Computed values

Task: estimate the DFT (PBEsol) result for BaAgSF [P4/nmm].
Answer: electron effective mass 0.35 mₑ

Q: What does PBEsol+D3 give for tetragonal HgSSe2Zn2 [I-4m2, #119]?
A: The mean atomic volume is 23 A^3/atom.

Task: estimate the Stillinger-Weber (force field) result for zinc-blende CdS [F-43m] (-1% biaxial strain in the (111) plane).
Answer: mean atomic volume 24 A^3/atom
Experiment gives unstrained CdS (F-43m) a volume of 24.81 Å³/atom (diffraction).

Q: What does HSE06@PBE give for GaAlAs2 [P-4m2] (on the lattice of GaAlP2)?
A: The theoretical bandgap is 1.9 eV.

Q: What does PET-OMat-S (machine-learned potential) give for tetragonal Mo2N2TaW [P4mm, #99]?
A: The elastic constant C44 is 122.8 GPa, the polycrystalline Poisson's ratio ν (Hill average) is 0.296, the aggregate compressional wave velocity VP is 6.183 km s⁻¹, the transverse acoustic velocity vT in polycrystalline form is 3.328 km s⁻¹ and the θD^el is 478.8 K.

Task: estimate the PET-OMAD-S (machine-learned potential) result for FeSi-type GaPd.
Answer: aggregate compressional wave velocity VP 4.562 km s⁻¹, transverse acoustic velocity vT in polycrystalline form 2.237 km s⁻¹ and θD^el 306.7 K

Q: What does HSE06@PBE give for tetragonal Al2AsBP2 [I-4m2, #119]?
A: The theoretical bandgap is 1.4 eV.

Q: What does DFT-LDA give for Rh2CuAl [P4/mmm]?
A: The elastic constant C13 is 195.3 GPa, the elastic constant C33 is 312.9 GPa, the elastic constant C44 is 139.0 GPa, the polycrystalline Poisson's ratio ν (Hill average) is 0.326, the aggregate compressional wave velocity VP is 6.036 km s⁻¹ and the transverse acoustic velocity vT in polycrystalline form is 3.068 km s⁻¹.